[anisotropic Eliashberg theory in r2SCAN] InMg₂B₂ [R3̄m], spin-orbit: if heavy: anisotropic Migdal–Eliashberg critical temperature T_c (r²SCAN, SOC-corrected where applicable) = 0.5 K
[r2SCAN+U] wolframite-type WMnO₄: V/N = 11.6 Å³/atom [observed: volume 11.58 Å³/atom (diffraction)]
[r2SCAN meta-GGA] AlTaO4 [Pbcn], (110) surface: surface energy γ = 1.40 J/m^2
[r2SCAN+rVV10] V₂BaO₆ [Ccce]: net spin moment = 0.00 μB/atom
[HSE06 hybrid DFT] Ta₂AgKSi₄O₁₄ [P2₁]: calculated band gap = 5.17 eV
[r2SCAN+rVV10] uzonite (As₄S₅), (010) surface plane: surface energy γ = 0.21 J/m^2
[r2SCAN meta-GGA] TiSb [P6₃/mmc]: V/N = 21.8 Å³/atom
[GGA-PBEsol] Ni₅CuS₄ [C2], (111̄) surface plane, NM calculation: surface energy γ = 0.78 J/m^2
[rev-vdW-DF2] BiLaCa₂Te₂ [P3̄m1]: net spin moment = 0.00 μB/atom
[r2SCAN meta-GGA] SiSeS [I2₁2₁2₁]: V/N = 24.4 Å³/atom
[GGA-PBEsol] ScO [P6₃/mmc]: volumetric mass density = 4.68 g/cc, energy relative to the most stable decomposition products = -6 meV/atom, DOS at the Fermi level = 0.21 per eV per atom
[r2SCAN, Reuss's bound at 300 K] RhOs₇Si₈ [R3]: bulk modulus (Reuss bound) at 300 K calculated with r²SCAN = 202.4 GPa